Calculated properties

Crystal  Space group  System  Functional  Remark  Result  measured
K2CuSb  Cmcm, #63  under biaxial strain of -1% in the (001) plane  TASK  -  average electron effective mass 0.51 mₑ  -
AgCuPdSn  F-43m, #216  -  r²SCAN+rVV10  -  cell volume per atom 16 A^3/atom  -
Ge2SbInTe5  P3m1, #156  under biaxial strain of -2.4% in the (0001) plane  r²SCAN+rVV10  -  DOS within ~0.4 eV of EF 0.254 states/eV per atom; strain energy per atom 8.092 meV/atom; average in-plane stress (σxx + σyy)/2 (tensile > 0) -1.751 GPa  -
CuBiO2  Immm, #71  under biaxial strain of -0.75% in the (010) plane  DFT (PBEsol)  -  orientationally averaged effective hole mass (harmonic average) 1.288 mₑ; strain energy per atom 1.262 meV/atom; average in-plane stress (σxx + σyy)/2 (tensile > 0) -1.410 GPa  -
TlCoHfF7  Cmcm, #63  -  PBE+U  -  formation energy from the elements -3.2 eV atom⁻¹  -
SnO2 (tin dioxide)  P6222, #180  -  DFT (PBE)  -  lowest optical phonon frequency at Γ (imaginary shown as negative) -93.51 1/cm  -
Sc2Ni2SnS  R3m  -2% biaxial strain in the (0001) plane  PET-OMat-S (machine-learned potential)  -  cell volume per atom 17 A^3/atom  -
CaF2-type nickel disilicide  -  under biaxial strain of +1.5% in the (001) plane  DFT-LDA  -  cell volume per atom 13 A^3/atom  unstrained NiSi2 (Fm-3m): volume = 13.17 Å³/atom (diffraction)
ScTaO4 (scandium tantalate)  Pc, #7  -  DFT (PBEsol)  without LO-TO splitting  highest Γ-point phonon frequency 792 1/cm  -
Zr2SSeTe2  P3m1, #156  -  PBE+D3(BJ)  -  formation energy from the elements -1.1 eV atom⁻¹  -
Na3NbO8  I-42m, #121  -  r2SCAN meta-GGA  -  average electron effective mass 2.57 mₑ  -
Ag2CoSn  Fm-3m, #225  -  DFT (PBE)  -  formation energy from the elements 0.4 eV atom⁻¹  -